Simulation summary

Cd₂Zr₃O₈ [C2/m], -1.6% strain applied along the [001] axis by PET-MAD-S 1.6 (machine-learned potential) → atomic volume 14.1 Å^3/atom
wurtzite silicon carbide, +0.5% strain applied along the [112̄0] axis by GFN1-xTB (tight binding) → atomic volume 11.4 Å^3/atom [experiment: unstrained SiC (P63mc): volume = 10.34 Å³/atom (diffraction)]
Hf3Ag2AuZn6 [Immm] by GGA-PBEsol → atomic volume 16.0 Å^3/atom
InGa₃As₂Sb₂ [Amm2] by DFT-LDA → atomic volume 26.3 Å^3/atom
SnHfSi2O8 [P2/m] by GGA-PBEsol → atomic volume 10.0 Å^3/atom
MoCl6 [P-31m] by r2SCAN+D3(BJ) → atomic volume 24.9 Å^3/atom
NiCuIn₄ [I422] by r²SCAN → atomic volume 18.8 Å^3/atom
PtZn3 [P4/mmm] by HSE → atomic volume 14.8 Å^3/atom
ZnGePSb [Cc] by CAM-B3LYP → atomic volume 24.0 Å^3/atom
In₃AlSb₂As₂ [R3m], ε_biax = +2.4% in the (0001) plane by BEEF-vdW → atomic volume 33.1 Å^3/atom
NaSrIrH₆ [P3m1] by GGA-PBEsol → atomic volume 11.1 Å^3/atom
ordered Ba₀.₅Ca₀.₅F [R3̄m] by r²SCAN → atomic volume 26.3 Å^3/atom
zinc selenide (ZnSe) [P6₃/mmc] by r2SCAN+D3(BJ) → atomic volume 18.6 Å^3/atom [experiment: ZnSe (F-43m): volume = 22.76 Å³/atom (diffraction)]
ordered AlP₀.₅As₀.₅ [P4̄m2] by DFT-LDA → atomic volume 21.2 Å^3/atom
stannite Cu₂CdSiTe₄ by HSE → atomic volume 28.3 Å^3/atom
GaAl2BN4 [I-4], -2% biaxial strain in the (001) plane by r²SCAN → atomic volume 9.2 Å^3/atom
Li₃Lu₂ScPt₃Sn₃ [Imm2] by HSE → atomic volume 17.7 Å^3/atom
LiSrP [P6̄m2], ε_biax = +2.4% in the (112̄0) plane by SG4 → atomic volume 22.7 Å^3/atom
Ti2ZnIn [P4/mmm] by HSE → atomic volume 17.2 Å^3/atom
Cu2Ga2Se2TeS [C2] by r²SCAN → atomic volume 22.2 Å^3/atom
Hf2V2CN3 [P4/mmm] by r2SCAN-L (remark: doubtful) → atomic volume 10.6 Å^3/atom
Cs₃F₂I [P3̄m1] by HSE → atomic volume 36.0 Å^3/atom
ZrMoSi4C6 [Pmm2] by MACE-MPA-0 (machine-learned potential) → atomic volume 11.7 Å^3/atom
La₂InSbTe₆ [Cm] by MACE-MPA-0+D3(BJ) (machine-learned potential) → atomic volume 35.4 Å^3/atom